DFT results

compound & symmetry & system & method & remark & result & measured \\
\hline
Pb$_{2}$BiSbSe$_{5}$ & Cm, monoclinic & keeping the Sn$_{2}$BiSbSe$_{5}$ lattice & PBEsol & without LO-TO splitting & maximum zone-center phonon frequency (no LO-TO splitting) 165 cm⁻¹ & - \\
lead titanate & P2$_{1}$/m, monoclinic & under biaxial strain of +3% in the (100) plane & HSE06 & - & volume 16 Å3/atom & unstrained PbTiO3 (P4mm): volume 12.63 Å³/atom (diffraction) \\